DFT results

At the MACE-MPA-0 (machine-learned potential) level, MoSi3C4 (P3m1) shows a single-crystal elastic constant C44 of 95.88 GPa, a Hill-averaged Poisson ratio of 0.245, a longitudinal acoustic velocity (polycrystalline average) of 8.960 km s⁻¹, an isotropic aggregate VS of 5.207 km s⁻¹ and a Debye temperature ΘD from the average sound velocity of 773.2 K.
According to DFT-PBE, substitutional Zn on the Ag site in Ag2Ta2S3Te3 (Amm2) (1-in-6 replacement) has a density of electronic states g(E) within roughly 0.4 eV on either side of the Fermi level of 0.218 states/eV per atom.
At the DFT-PBEsol level, Pb4Te3Se (Pm-3m) shows a volume per atom of 32.2 Å³ per atom.
At the DFT-PBEsol level, CoCu2 (I4/mmm) shows a volume per atom of 11.0 Å³ per atom.
At the PET-OMAD-S (machine-learned potential) level, Y2Sc4AlGaN8 (Cmmm) shows a Debye temperature ΘD from the average sound velocity of 724.1 K.
According to PW91, a neutral B interstitial defect in WC-type niobium(III) nitride (P-6m2) (N-rich limit, 36-atom supercell) (remark: doubtful: it includes the strain energy of another functional's geometry) has an energy of formation of 4.77 eV.
At the DFT (LDA) level, rock-salt calcium monoselenide(001) surface (Fm-3m) (8.8 Å slab) shows a valence band maximum below the vacuum level of 5.07 eV.
According to PBE+D3(BJ), an ultrathin sheet of Mo2S3Te (Cm) (1 layer thick) has an enthalpy of formation of -0.72 eV atom⁻¹.
According to DFT-r2SCAN, Ga2NAs(11-20) surface (P3m1) (7.2 Å slab) (remark: doubtful: it includes the strain energy of another functional's geometry) has an E_surf of 0.15 J m⁻².
According to DFT-PBEsol, substitutional Ba on the Sr site in Sr2ZrSnO6 (I4/m) (1-in-6 replacement) has a lattice parameter along the a axis of 5.749 angstrom, a c-axis length of 8.273 angstrom, a mean distance between the dopant and its 8 nearest neighbours of 2.799 angstrom and a relative change in volume per atom of 1.220 %.
At the MS2 level, Ga2AlP3(11-20) surface (P3m1) (3.8 Å slab) shows a valence band maximum below the vacuum level of 5.99 eV.
At the DFT-PBE level, the (111) surface of L12 Fe3Pt (Pm-3m) (4.3 Å film) shows an E_surf of 1.90 J m⁻².
As measured, KF (Fm-3m) has a formation enthalpy of -134.5 kcal/mol (298 K). At the PET-MAD-S 1.6+D3(BJ) (machine-learned potential) level, potassium fluoride (Fm-3m) shows an enthalpy of formation of -3.02 eV atom⁻¹.
At the DFT-PBE level, FeCu3 (P4/mmm) (remark: without LO-TO splitting) shows a top zone-centre optical mode of 253 cm⁻¹.
At the DFT-PBE level, BiSbNb2Cl16 (C2) (remark: doubtful: it includes the strain energy of another functional's geometry) shows an enthalpy of formation of -1.14 eV atom⁻¹.
According to DFT-PBEsol, InAl2P3(100) surface (Imm2) (7.9 Å slab) has an electron affinity χ of 4.26 eV.
At the DFT (LDA) level, Mg2PtSi(10-10) surface (P6_3/mmc) (3.7 Å slab) shows a work function of 3.51 eV.
At the DFT-r2SCAN level, thorium oxide sulfide (P4/nmm) shows an average ε∞ of 6.705 and a static refractive index n(0) averaged over directions of 2.589.
When BaFe2As2 (122-type iron arsenide, I4/mmm) is measured, the work function is 1.8 eV ((001) face, photoemission spectroscopy). At the DFT-PBE level, tetragonal barium iron arsenide(101) surface (I4/mmm) (3.7 Å slab) (remark: doubtful) shows a work function of 4.24 eV.
At the DFT-HSE06 level, As substituting for S (site 3 of 3) in a sheet of Hf4ZrS10 (5% As) (remark: doubtful: the k-mesh, or the interpolation on it, may be too coarse) shows a total magnetization of the cell of 1 Bohr magnetons and a highest spin moment of any atom of 0.230 Bohr magnetons.
At the DFT-PBE level, the (110) surface of SnSi3 (C2/m) (3.9 Å film, hydrogen-capped) shows a valence band maximum below the vacuum level of 5.67 eV.
According to DFT-PBEsol, TiVO4(010) surface (Cmmm) (9.8 Å slab) has a work function of 5.24 eV.
Measurements on GeO2 (P42/mnm) find a band gap of 4.68 eV (rutile, 10 K, optical absorption). According to HSE03, rutile GeO2 (P42/mnm) has a calculated Eg^dir of 3.238 eV.
According to DFT-PBEsol, YAlN2(11-20) surface (R-3m) (4.8 Å slab) has an E_surf of 2.33 J m⁻².